Computed values

Within GGA-PBE, monoclinic TaVO₅ (#8) (+4.5% uniaxial strain along [100]) (remark: doubtful) is found to have an electron band mass of 3.72 m0.

α-Ti was studied in GGA-PBEsol, where its incompressibility equals 119 GPa. Measurements on it find a bulk modulus of 108.4 GPa (α (hcp), 293 K).

Within GGA-PBEsol, orthorhombic TiTaSiGe (#47) (-3% biaxial strain in the (001) plane) is found to have a volume of 15.1 A^3/atom.

purple plague (AuAl2) (Fm-3m) (at 8 GPa) was studied in GGA-PBEsol, where its volume equals 17.0 A^3/atom. In experiments on AuAl2 (Fm-3m) at ambient pressure, the volume is 18.00 Å³/atom (diffraction).